DFT results

Task: estimate the revTPSS result for Fe3Al2 (I4_1/amd, tetragonal) (remark: the magnetic order is undecided).
Answer: net spin moment 1.0 μ_B/atom

Task: estimate the DFT-r2SCAN result for Mn2Ge (Fm-3m, cubic).
Answer: shear elastic modulus 43 GPa and E-modulus 107 GPa

Q: What does DFT-r2SCAN give for NbMo2N3 (Pmn2_1, orthorhombic)?
A: The bulk modulus B is 340 GPa.

Q: What does DFT-r2SCAN give for TaFeB (P-62m)?
A: The density is 12.49 g/cc, the energy above the convex hull of competing phases is 32 meV per atom, the crystal binding energy relative to isolated atoms is 6.84 eV per atom and the total density of states (TDOS) at E_F is 0.39 per eV per atom.

Task: estimate the r2SCAN+rVV10 result for Se (R-3, rhombohedral).
Answer: mean atomic volume 27 Å³/atom
Experiment gives Se (R-3) a volume of 27.51 Å³/atom (diffraction).

Q: What does r2SCAN+U give for Mn2F5 (C2/m, monoclinic)?
A: The enthalpy of formation is -2.8 eV per atom.

Q: What does r2SCAN+rVV10 give for La2SiN2S2 (P-1, triclinic)?
A: The density is 4.52 g/cc and the crystal binding energy relative to isolated atoms is 6.08 eV per atom.

Q: What does DFT-r2SCAN give for KOsBeH7 (P-1, triclinic)?
A: The theoretical band gap is 4.4 eV.

Task: estimate the DFT-r2SCAN result for Mn2Pt2Al(107) (I4/mmm, tetragonal).
Answer: electron work function 4.3 eV

Q: What does DFT-r2SCAN give for Sc3NbC2O2 (P4/mmm, tetragonal)?
A: The bulk modulus B is 214 GPa.

Q: What does DFT-r2SCAN give for Mn3PdP4 (P21/m)?
A: The shear elastic modulus is 86 GPa and the E-modulus is 208 GPa.

Task: estimate the r2SCAN+rVV10 result for Cr2MnAs2 (P42/nmc).
Answer: enthalpy of formation -0.3 eV per atom

Task: estimate the DFT-r2SCAN result for PbHf2O2(001) (I4/mmm, tetragonal).
Answer: specific surface energy 1.2 J/m^2

Q: What does r2SCAN+U give for GeV2O5 (Fddd, orthorhombic)?
A: The net spin moment is 0.0 μ_B/atom.

Q: What does r2SCAN+D4 give for CdC2Br2 (R-3m, rhombohedral)?
A: The enthalpy of formation is -0.6 eV per atom.

Task: estimate the r2SCAN+DMFT at 600 K with a fixed double counting result for CrMn2SiC (Cmcm, orthorhombic) (double counting: fixed, bands: r2scan, kelvin: 600).
Answer: magnetic-ion PDOS normalized to the total DOS at the poorer DMFT gap edge (0 when the gap is absent or determined by a wide band) 0.00 %

Task: estimate the G₀W₀@r2SCAN (with r2SCAN's spin-orbit coupling added) result for Ga2AlSbSe3 (Cm).
Answer: theoretical lowest direct G₀W₀ quasiparticle gap including SOC 1.08 eV and theoretical energy of the minimum direct gap above E_g in G₀W₀ with SO coupling 0.11 eV

Q: What does DFT-r2SCAN give for LaPd6Si3 (P2_1/m, monoclinic)?
A: The density is 8.76 g/cc, the energy above the convex hull of competing phases is 28 meV per atom, the crystal binding energy relative to isolated atoms is 5.04 eV per atom and the total density of states (TDOS) at E_F is 0.42 per eV per atom.

Q: What does DFT-r2SCAN give for the (210) surface of MnFeCo2 (Fm-3m)?
A: The electron work function is 4.1 eV.

Q: What does r2SCAN+D4 give for Bi2Po2S (R-3m)?
A: The enthalpy of formation is -0.3 eV per atom.

Q: What does r2SCAN+U give for Mg3Ti3O8 (C2/m, monoclinic)?
A: The site magnetic moment (max.) is 0.62 Bohr magnetons, the μ_0M is 0.00 T and the FM stabilisation energy against the most favourable competing order is -9 meV per magnetic atom.

Q: What does DFT-r2SCAN give for Mn2PdAu (I4/mmm)?
A: The spin-spiral stabilization energy relative to the most stable collinear configuration is 0.0 meV per magnetic atom, the magnitude of the spin-spiral wave vector q is 0 ° per nm, the spin-spiral turn angle between the closest neighbors that turn, measured from collinear alignment is 0.00 ° and the proportion of the spin-twist energy penalty cancelled by competing interactions is 20 %.

Task: estimate the DFT-r2SCAN result for CuTi4N3 (P6_3/mmc, hexagonal).
Answer: density 5.63 g/cc, energy above the convex hull of competing phases 78 meV per atom, crystal binding energy relative to isolated atoms 6.10 eV per atom and total density of states (TDOS) at E_F 0.40 per eV per atom

Task: estimate the DFT-r2SCAN result for NiPd4 (R-3m, rhombohedral).
Answer: density 11.28 g/cc, energy above the convex hull of competing phases 7 meV per atom, crystal binding energy relative to isolated atoms 4.22 eV per atom and total density of states (TDOS) at E_F 0.79 per eV per atom